hydrophilite (calcium chloride) | HSE | calculated band gap E$_g$: 6.98 eV; vs experiment: band gap = 10.5 eV (single crystal, XPS and quantum yield)
CdMg$_2$Zn$_2$Te$_5$ [Pm] | HSE | calculated band gap E$_g$: 2.16 eV
β-GaSe [P63/mmc], sheet, 1 layer | PBE+D3 | calculated band gap E$_g$: 2.05 eV; vs experiment: GaSe (P63/mmc): band gap = 2.3 eV (film, 3 layers, 77 K, scanning tunnelling spectroscopy)
AlN [F-43m], (110) surface, 12.4 Å film | DFT-LDA | calculated band gap E$_g$: 2.64 eV; vs experiment: bulk AlN (zincblende, F-43m): band gap = 5.34 eV